DFT results

Calculations on YRe₂SiC (Pnma) with DFT-r2SCAN yield a bulk elastic modulus of 215 GPa.
Calculations on La₃Sn₇ (Cmmm) with DFT-r2SCAN yield a bulk elastic modulus of 55 GPa.
With DFT-r2SCAN, we obtain for K₂GeSe₃ (P1̄) a bulk elastic modulus of 15 GPa.
Calculations on Mn₇F₁₆ (C2/m) with DFT-r2SCAN yield a bulk elastic modulus of 65 GPa.
With DFT-r2SCAN, we obtain for LiBa₂Sn₆ (Cmmm) a bulk elastic modulus of 34 GPa.
Experimentally, FeB (Pnma) has a bulk modulus of 248 GPa (powder, X-ray diffraction in a diamond anvil cell to 24 GPa). With DFT-r2SCAN, we obtain for B27 FeB a bulk elastic modulus of 238 GPa.
Calculations on perovskite NdRhO₃ (Pnma) with DFT-r2SCAN yield a bulk elastic modulus of 201 GPa.
With DFT-r2SCAN, we obtain for NaSm₃Ti₂Sb₂O₁₄ (P2/c) a bulk elastic modulus of 171 GPa.
Calculations on half-Heusler HfCoBi (F4̄3m) with r2SCAN+rVV10 yield a bulk elastic modulus of 141 GPa.
As measured, ZrO2 (phase not stated) has a bulk modulus of 212 GPa. Calculations on t-ZrO₂ with DFT-r2SCAN yield a bulk elastic modulus of 189 GPa.
Calculations on AgMgInTe3 (Cm) with r2SCAN+rVV10 yield a bulk elastic modulus of 42 GPa.
With DFT-r2SCAN, we obtain for InAl₃N₄ (Cm) a bulk elastic modulus of 189 GPa.
With r2SCAN+rVV10, we obtain for BaCu2GeS4 (P3121) a bulk elastic modulus of 67 GPa.
With DFT-r2SCAN, we obtain for Rb₃GdBr₆ (C2) a bulk elastic modulus of 7 GPa.
Calculations on ScMg2Cu (I4/mmm) with DFT-r2SCAN yield a bulk elastic modulus of 58 GPa.
With DFT-r2SCAN, we obtain for Mg₂SnSiN₄ (I4̄2m) a bulk elastic modulus of 165 GPa.